crystal & symmetry & case & functional & remark & computed electronic band gap [eV] & lab value \\
\hline
orthorhombic CsPbBr$_3$ & - & - & hybrid DFT (HSE06) & - & 2.8 & - \\
CdCr$_2$S$_4$ thiospinel & - & on the r2SCAN structure & CAM-B3LYP & - & 4.6 & optical gap 1.6 eV (spinel, 298 K) \\
tetragonal LiBa$_4$Ga$_5$Se$_{12}$ & P$\bar{4}$2$_1$c & on the r2SCAN+rVV10 structure & B3LYP & - & 3.2 & - \\
NbI5 & P-1 & on the r2SCAN+rVV10 structure & B3LYP & it relaxed far from the starting structure & 1.7 & NbI5 (phase not stated): band gap 1.0 eV \\
marcasite-type OsP$_2$ & - & - & r2SCANh & - & 1.4 & optical gap 1.2 eV (ceramic, 298 K, diffuse reflectance) \\
monoclinic Nb$_3$Se$_5$Cl$_7$ & P2$_1$/m & - & r2SCAN+D4 & - & 1.3 & band gap 1.49 eV (monoclinic, 300 K) \\
half-Heusler TiCoSb & F$\bar{4}$3m & - & HSEsol & - & 1.5 & - \\
KAg2SbS3 & P-1 & - & hybrid DFT (HSE06) & - & 2.7 & - \\
cubic Sc$_2$O$_3$ & Ia$\bar{3}$ & on the r2SCAN structure & B3LYP & - & 6.0 & band gap 5.7 eV \\
alpha-GeSe & - & on the r2SCAN+rVV10 structure & an optimally tuned hybrid with spin-orbit coupling & - & 1.4 & band gap 1.0 eV (single crystal, optical absorption) \\
cubic double perovskite Ba$_2$ZnWO$_6$ & - & on the r2SCAN structure & LC-ωPBE & - & 9.8 & - \\
tetragonal MnGeAs$_2$ & I$\bar{4}$2d & on the r2SCAN structure & mTASK & - & 1.8 & - \\
tetragonal Zn$_3$As$_2$ & P4$_2$/nmc & - & PBE+D3 & - & 0.0 & Zn3As2 (tetragonal): band gap 0.93 eV (300 K) \\
1T-TiTe$_2$ & - & on the r2SCAN+rVV10 structure & TASK & - & 0.0 & band gap 0 eV (metallic, no gap) \\
orthorhombic NdGaO$_3$ & - & - & DFT (LDA) & 4f levels left out & 4.1 & band gap 3.8 eV (single crystal) \\
cubic KNbO$_3$ & - & - & HSE06+D3 & - & 2.9 & - \\
monoclinic NaH$_3$Se$_2$O$_6$ & P2$_1$/c & on the r2SCAN structure & hybrid DFT (HSE06) & - & 5.8 & optical gap 4.95 eV (α, single crystal, 293 K, optical absorption edge) \\
inverse spinel NiFe2O4 & Imma & on the r2SCAN+U structure & HLE17 & - & 1.0 & - \\
tetragonal BiCuOSe & P4/nmm & - & B3LYP & - & 1.3 & band gap 0.82 eV (powder, infrared diffuse reflectance) \\
orthorhombic Cs$_2$CrO$_4$ & Pnma & - & B3LYP & - & 5.0 & - \\
orthorhombic Eu$_3$Sb$_4$S$_9$ & Pnma & - & HSEsol & - & 0.7 & - \\
rhombohedral CsIO$_3$ & R3m & on the r2SCAN structure & DD-r2SCANH with spin-orbit coupling & - & 5.5 & band gap 4.2 eV (powder) \\
monoclinic KOH & P2$_1$/c & - & LAK & - & 4.4 & - \\
tetragonal Ca$_{12}$Al$_{14}$O$_{33}$ & I$\bar{4}$ & on the r2SCAN structure & HSE06 with spin-orbit coupling & - & 3.2 & Ca12Al14O33 (C12A7, I-43d): band gap 7.0 eV \\